Computed values

- magnesium pyrovanadate (space group C2/m, No. 12), ε_biax = -1% in the (100) plane: r2SCAN meta-GGA static relative permittivity 42.9 [expt.: unstrained Mg2V2O7 (P-1): static permittivity = 10.5 (polycrystal, microwave dielectric measurement)]
- ordered Mg0.4Hg0.6S0.2Te0.8 (space group R3m, No. 160): GGA-PBEsol C44 10.10 GPa, Voigt-Reuss-Hill Poisson ratio ν_VRH 0.366, polycrystalline longitudinal sound velocity 3.036 km s⁻¹, isotropic aggregate VS 1.394 km s⁻¹, elastic Debye temperature θD 147.1 K